Calculated properties

compound; symmetry; case; measured; functional; remark; result
V₂SnPtS₈; P3m1; -; -; r²SCAN+rVV10; without LO-TO splitting; maximum zone-center phonon frequency (no LO-TO splitting) 393 cm-1
AgGeNO; Pmc2₁; -; -; DFT-r2SCAN; doubtful: two programs disagree under PBEsol; heat of formation -0.5 eV atom⁻¹
Ni₂CuSn; I4̄m2; -; -; r²SCAN+rVV10; -; "bulk resistivity × MFP, basal plane 7.647 10⁻¹⁶ Ω m²; out-of-plane (c-axis) ρλ product 6.914 10⁻¹⁶ Ω m²"
cristobalite-type GeO₂; P4₁2₁2; +2% biaxial strain parallel to (110); unstrained GeO2 (rutile, P42/mnm): band gap 4.68 eV (10 K, optical absorption); PBE0; -; calculated VBM–CBM gap 6.2 eV
Cu₂TaNbO₆; C2/m; -; -; DFT-HSE06; -; heat of formation -2.1 eV atom⁻¹
Hf₂GeN; P6₃/mmc; -; -; PET-OMat-S (machine-learned potential); -; volume per atom 15 A^3/atom
Cu₄SeO; P4̄3m; -; -; vdW-DF3-opt1; -; highest phonon frequency at q = 0 for the cell used in the calculation 608.0 cm-1
V₈Ir; I4/mmm; -; -; DFT-PBEsol; -; volume per atom 13 A^3/atom